According to PBE, ScAu2 [No. 139] has a volume of 19 Å^3/atom. Experiment gives LuTaO4 (P2/c) a volume of 11.92 Å³/atom (diffraction). According to SevenNet-0 (machine-learned potential), LuTaO4 [No. 14] has a volume of 13 Å^3/atom. According to PBEsol, CsAgPb2I6 [No. 123] has a hole effective mass m_h* harmonically averaged over directions of 0.719 m_0. Measurements on Nb2O5 (monoclinic) find a density of 4.6 g/cm³. According to PBE, Nb2O5 [No. 25] has a lattice parameter along the a axis of 3.839 Å, a b of 7.415 Å, a c lattice constant of 6.234 Å, a mass per unit volume of 4.975 g/cc, a mean distance to the closest neighbouring atom of 1.927 Å and a distance from oxygen to the closest atom in its first coordination shell of 1.889 Å. At the PBE+U level, CuZnFe4O8 [No. 160] shows a lattice parameter along the a axis of 6.033 Å and a c lattice constant of 14.63 Å. At the GFN1-xTB (tight binding) level, Ga2AlPAs2 [C2] shows a bulk modulus K of 61 GPa. Measurements on AuIn2 (Fm-3m) find a volume of 22.91 Å³/atom (diffraction). According to PBEsol, blue gold (AuIn2) has a volume of 23 Å^3/atom. According to PBEsol, a two-dimensional crystal of ordered MoS1.5Se0.5 (in-plane ε_xx = ε_yy = +1%) has an elastic strain energy of 2.686 meV atom⁻¹ and an average in-plane stress σ_2D (+ tensile, − compressive) of 1.597 N/m.